Simulation summary

| compound | symmetry | case | method | remark | result | measured |
|---|---|---|---|---|---|---|
| orthorhombic MnNi | Cmmm | - | PBEsol+DMFT | - | largest long-lived d-shell local moment in the paramagnetic state 2.959 μ_B; largest instantaneous d-shell magnetic moment 3.278 μ_B | - |
| CuPN2 | I-42d | +1.6% biaxial strain in the (100) plane | DFT-r2SCAN | - | V/N 9.7 Å³ per atom | - |
| UNi4Al | F-43m | +2% biaxial strain in the (001) plane | r2SCAN+rVV10 | - | strain-induced change in total energy 7.027 meV per atom; average in-plane stress (σxx + σyy)/2 (tensile > 0) 4.140 GPa | - |
| trigonal Co₇Ni₂Cu | P3m1 | -1.2% [0001] uniaxial strain | DFT-PBEsol | - | density of states N(E) averaged over approximately EF ± 0.2 eV 0.863 states/eV per atom; spin polarization ratio near the Fermi energy -62.81 %; max. atomic spin moment ms 1.587 μ_B; strain-induced change in total energy 1.768 meV per atom; tension-positive uniaxial stress -4.525 GPa | - |
| trigonal W₂SSe₂Te | P3m1 | ε_biax = +1.6% in the (0001) plane, all other strains zero | evGW0@r2SCAN | - | calculated Eg^dir 1.208 eV | - |
| orthorhombic CdSnSSe | Pmm2 | P = 2 GPa | r2SCAN+rVV10 | - | a 3.929 Å; unit-cell parameter b 4.034 Å; c 11.55 Å; calculated density 6.205 g cm⁻³; mean nearest-neighbour (NN) spacing 2.682 Å; shortest S nearest-neighbour distance 2.554 Å | - |
| tetragonal BaScGeF | P4/nmm | - | DFT-r2SCAN | - | calculated density 4.494 g cm⁻³; mean nearest-neighbour (NN) spacing 2.703 Å; a 4.670 Å; mean distance d_avg of the 4 nearest atoms from the Sc site 2.722 Å | - |
| SrCaIrAuIn4 | P1 | +1% biaxial strain in the (001) plane | DFT-PBEsol | - | V/N 23.5 Å³ per atom | - |
| tetragonal LaAu₄Pb₃ | P4/mmm | - | TM | doubtful | density of states N(E) averaged over approximately EF ± 0.2 eV 0.343 states/eV per atom | - |
| orthorhombic La₄PdPtAl₂ | Pmm2 | - | PET-OMat-S (machine-learned potential) | - | Hill shear modulus 10.78 GPa; VRH Young's modulus 30.36 GPa; Poisson's ratio from the Hill-averaged bulk and shear moduli 0.409; longitudinal wave speed cL in a polycrystal 3.170 km/s; polycrystalline shear wave velocity 1.246 km/s; Debye temperature derived from elastic moduli 139.7 K | - |
| Ba3Ta2O3S4 | P63 | - | DFT-r2SCAN | - | V/N 23.3 Å³ per atom | - |
| tetragonal TiMnCo₆ | P4/mmm | - | DFT-r2SCAN | doubtful | magnetic moment 1.50 Bohr magnetons per atom | - |
| double perovskite strontium aluminum niobate | - | +3.6% axial strain along [111] at fixed cross-section | DFT-PBEsol | - | conduction-band effective mass 0.88 m_0 | - |
| rhombohedral C₆H₁₈Cr₂N₁₂ | R-3 | +0.8% [1-100] uniaxial strain | rVV10 | - | V/N 10.2 Å³ per atom | - |
| tetragonal MgZr₂Mo | P4/mmm | +2.25% [001] uniaxial strain | PET-MAD-S 1.6 (machine-learned potential) | - | V/N 21.3 Å³ per atom | - |
| monoclinic Al₄TeSe₅ | C2 | - | HSE03 | - | E_onset (α = 10 μm⁻¹) 2.889 eV; R at 589 nm 31.31 %; real part of the complex refractive index at 589 nm 3.539; optical constant k at λ = 589 nm 0.080; real part of the complex refractive index at 193 nm 2.347; optical constant k at λ = 193 nm 2.814 | - |
| orthorhombic Ta₂NbIr₃Ga₃ | Amm2 | constrained to the Ta₂NbIr₃Al₃ lattice | DFT-PBEsol | - | density of states N(E) averaged over approximately EF ± 0.2 eV 0.377 states/eV per atom | - |
| tetragonal K₂CdGeSe₄ | I-4 | - | PET-MAD-S 1.6 (machine-learned potential) | - | formation energy -0.95 eV per atom | - |
| tetragonal HfSi₅N₈ | I-4 | - | DFT (LDA) | - | V/N 10.3 Å³ per atom | - |
| 1T-titanium ditelluride | P-3m1 | biaxially strained by -1% in the (11-20) plane | HSE06+D3(BJ) | - | density of states N(E) averaged over approximately EF ± 0.2 eV 0.308 states/eV per atom; average vF 5.660 10⁵ m/s; strain-induced change in total energy 1.512 meV per atom; average in-plane stress (σxx + σyy)/2 (tensile > 0) -1.070 GPa | - |
| tetragonal CoCuAs | P4/nmm | - | DFT-HSE06 | - | calculated bandgap energy 0.00 eV | - |
| monoclinic Cd₇Se₆Te | C2/m | - | DFT-PBEsol | - | formation energy -0.43 eV per atom | - |
| monoclinic Co₂Pt₂Cu₃ | C2/m | biaxially strained by -0.75% in the (001) plane | DFT-HSE06 | - | calculated bandgap energy 0.00 eV | - |
| orthorhombic Sr₂Rh₂Ru | Immm | - | PET-OMat-S (machine-learned potential) | - | Hill shear modulus 27.50 GPa; VRH Young's modulus 73.43 GPa; Poisson's ratio from the Hill-averaged bulk and shear moduli 0.335; longitudinal wave speed cL in a polycrystal 3.972 km/s; polycrystalline shear wave velocity 1.977 km/s; Debye temperature derived from elastic moduli 233.1 K | - |
| tetragonal CaAgGa₃ | I4mm | constrained to the BaAgGa₃ lattice | DFT-r2SCAN | - | density of states N(E) averaged over approximately EF ± 0.2 eV 0.361 states/eV per atom | - |
| rhombohedral VSb₃S₈ | R-3m | constrained to the VSb₃Se₈ lattice | vdW-DF2 | - | density of states N(E) averaged over approximately EF ± 0.4 eV 0.575 states/eV per atom; spin polarization ratio near the Fermi energy 1.39 %; max. atomic spin moment ms 0.323 μ_B | - |
| cubic Ru₂Si | Fm-3m | - | MACE-MPA-0 (machine-learned potential) | - | c11 278.7 GPa; c12 142.6 GPa; c44 -2.97 GPa | - |
| tetragonal Sr₂TeSe₂ | I4/mmm | - | AM05 | - | V/N 30.3 Å³ per atom | - |
| orthorhombic C₂N₂S₃ | Pnma | P = 6 GPa | optPBE-vdW | - | V/N 15.5 Å³ per atom | C2N2S3 (Pnma) at ambient pressure: volume 19.37 Å³/atom (diffraction) |
| monoclinic bismuth tribromide (BiBr₃) | P2₁/c | -0.5% [010] uniaxial strain | vdW-DF2 | doubtful | harmonic average of the effective mass of holes over crystal directions 1.666 m_0 | - |
| tetragonal Fe₃Ni₄Si | I4/mmm | - | DFT-r2SCAN | - | bulk modulus K 173 GPa | - |
| orthorhombic Fe₃Co₃Pt₂ | Fmmm | - | DFT-PBEsol | - | magnetic moment 1.70 Bohr magnetons per atom | - |